Simulation summary

When Zn₃Al (space group Imm2) is calculated with HSE, the lowest zone-center optical phonon frequency (negative if imaginary) is 64.82 cm⁻¹.

We ran r²SCAN on Mg2HgZnS4 (space group R3m) and found that its V/N is 22.7 Å^3/atom.

We ran LAK on Ti₂Ru₂NiCuAl₂ (space group P4̄m2) and found that its V/N is 13.9 Å^3/atom.

When Mg₃Ru (space group P6₃/mmc) is calculated with GGA-PBEsol, the density of states within about 0.2 eV of the Fermi energy is 0.596 states/eV per atom, the VRH shear modulus G is 33.64 GPa, the Young's modulus (Voigt–Reuss–Hill average) is 88.03 GPa, the elastic constant C11 is 110.8 GPa, the elastic constant C12 is 63.73 GPa and the elastic constant C13 is 44.71 GPa.

We ran r²SCAN on CsKHgO₂ (space group I4mm) (at the lattice parameters of CsRbHgO₂) and found that its calculated band gap is 2.37 eV.

When NaNO2 (Imm2) at ambient pressure is measured, the volume is 13.83 Å³/atom (diffraction). When ferroelectric sodium nitrite (under an applied pressure of 2.5 GPa) is calculated with PBEsol+D3, the V/N is 11.9 Å^3/atom.

We ran GGA-PBEsol on TaVGa₂ (space group Amm2) (under biaxial strain of -0.8% in the (001) plane) and found that its calculated band gap is 0.00 eV.

When CuGaGe (space group F-43m) is calculated with PET-OMat-S (machine-learned potential), the longitudinal acoustic velocity (polycrystalline average) is 3.936 km s⁻¹, the polycrystalline transverse sound velocity is 1.718 km s⁻¹ and the elastic-constant Debye temperature TD is 225.2 K.